DFT results

Task: estimate the PBEsol result for Ga4In3P4As3 (R3m, rhombohedral) ((0001) in-plane biaxial strain of -1.5%).
Answer: volume 22.9 A^3/atom

Q: What does r2SCAN give for NpNa5O6 (C2/m, monoclinic) (+2.25% biaxial strain parallel to (100), zero out-of-plane strain) (remark: doubtful)?
A: The directionally averaged hole effective mass (harmonic mean) is 3.337 m_e.

Task: estimate the r2SCAN result for GaAgS2 (P-4m2, tetragonal).
Answer: calculated VBM–CBM gap 1.12 eV
Experiment gives GaAgS2 (I-42d) a band gap of 2.73 eV.

Q: What does r2SCAN give for TiN (Pm-3m, cubic)?
A: The D(E) averaged from about 0.4 eV below to about 0.4 eV above E_F is 0.805 states/eV per atom and the energy per atom referenced to the WC-type structure is 774.9 meV/atom.

Task: estimate the AM05 result for AgCoRuV (Pmmm, orthorhombic).
Answer: magnetization M 0.20 μB per atom

Q: What does PBEsol give for Ni2Pd2CoMn (P2/m, monoclinic) (-1.5% [010] uniaxial strain)?
A: The D(E) averaged from about 0.2 eV below to about 0.2 eV above E_F is 1.098 states/eV per atom, the spin polarisation of the electronic states near the Fermi level is -28.12 %, the largest atomic spin magnetic moment is 3.189 μ_B, the E_strained − E_unstrained is 1.835 meV/atom and the longitudinal stress in uniaxial tension (+) or compression (−) is -3.239 GPa.

Q: What does r²SCAN+D3(BJ)-ATM give for C6H2Br2N2O (P212121) (at 3 GPa)?
A: The calculated lowest direct bandgap is 1.934 eV.

Q: What does HSE06 give for Sc3InGa2Al4P10 (C2)?
A: The calculated VBM–CBM gap is 1.97 eV.

Q: What does LDA give for Co2BaSi (P6_3/mmc, hexagonal) ((0001) in-plane biaxial strain of -1.2%) (remark: doubtful)?
A: The magnetocrystalline anisotropy energy (MAE, easy axis positive) is -0.024 meV/atom, the magnetocrystalline anisotropy energy per unit volume (positive values favor an easy axis) is -0.213 MJ/m³, the orbital part of the moment on the most strongly magnetic element is 0.023 μ_B, the E_strained − E_unstrained is 4.319 meV/atom and the average in-plane stress (tensile positive) is -3.155 GPa.

Task: estimate the r2SCAN result for Al5GaP4As2 (Cm, monoclinic) ((001) in-plane biaxial strain of +1%).
Answer: average electron effective mass 0.27 m_e

Task: estimate the r²SCAN-L result for WC-type ZrTe (-2.4% [11-20] uniaxial strain).
Answer: volume 24.1 A^3/atom
Experiment gives unstrained ZrTe (P-6m2) a volume of 23.63 Å³/atom (diffraction).

Task: estimate the r2SCAN result for PdMnFe2 (Fm-3m, cubic) (10 GPa).
Answer: D(E) averaged from about 0.2 eV below to about 0.2 eV above E_F 0.757 states/eV per atom, mean magnitude of the group velocity on the Fermi surface 3.289 10⁵ m/s, spin polarisation of the electronic states near the Fermi level -67.62 % and largest atomic spin magnetic moment 3.351 μ_B

Task: estimate the PET-OMat-S (machine-learned potential) result for In2B3As3Sb2 (Imm2, orthorhombic).
Answer: volume 21.2 A^3/atom

Q: What does r2SCAN give for Al4NiRu3 (Cmmm, orthorhombic) (ε = +1.6% along [001], all other strain components zero)?
A: The D(E) averaged from about 0.2 eV below to about 0.2 eV above E_F is 0.485 states/eV per atom, the E_strained − E_unstrained is 3.262 meV/atom and the longitudinal stress in uniaxial tension (+) or compression (−) is 5.136 GPa.

Task: estimate the PBEsol result for La2YCu3O6 (C2/m) (+1.5% biaxial strain in the (001) plane).
Answer: a 15.82 Å, b 3.767 Å, lattice parameter c 6.918 Å, crystallographic density D_x 5.330 g/cm3, mean distance to the closest neighbouring atom 1.940 Å and minimum first-shell distance around O 1.797 Å

Task: estimate the r²SCAN+SOC result for RuTi3 (Fm-3m, cubic).
Answer: D(E) averaged from about 0.2 eV below to about 0.2 eV above E_F 0.694 states/eV per atom, largest atomic spin magnetic moment 1.236 μ_B, largest orbital moment magnitude on any atom 0.020 μ_B and relative energy vs. the Immm polymorph 71.70 meV/atom

Task: estimate the PET-OMat-S (machine-learned potential) result for Au3Ca2P (R-3m, rhombohedral).
Answer: E_f -0.56 eV/atom

Q: What does HSE06 give for cubic CdKF3 (with the lattice vectors of RbCdF3)?
A: The onset energy of strong light absorption (abs. coeff. 10/μm) is 6.984 eV, the reflectance at 589 nm is 2.824 %, the optical constant n at 589 nm is 1.404, the extinction coefficient at 589 nm is 0.000, the optical constant n at 193 nm is 1.572 and the extinction coefficient at 193 nm is 0.000.
As measured, unstrained CdKF3 (Pnma) has a refractive index of 1.46 (at 589 nm).

Q: What does HSE06 give for CuAg2NbS3Te (Cc)?
A: The calculated VBM–CBM gap is 2.21 eV.

Q: What does r2SCAN give for In4AlP3SbAs (Cc) (P1 order with 100% unlike pairs)?
A: The average electron effective mass is 0.07 m_e.

Task: estimate the r²SCAN+rVV10 result for Ta4BC (P4/mbm, tetragonal).
Answer: volume 13.1 A^3/atom

Q: What does HSE06 give for Pt2NiCoAl6 (P3m1)?
A: The calculated VBM–CBM gap is 0.00 eV.

Q: What does mBEEF give for Pd6Te (R-3m, rhombohedral)?
A: The D(E) averaged from about 0.2 eV below to about 0.2 eV above E_F is 0.601 states/eV per atom.

Task: estimate the r2SCAN result for Cu6SnO8 (Fm-3m) (at 6 GPa).
Answer: a 9.041 Å, crystallographic density D_x 5.645 g/cm3 and mean distance to the closest neighbouring atom 1.912 Å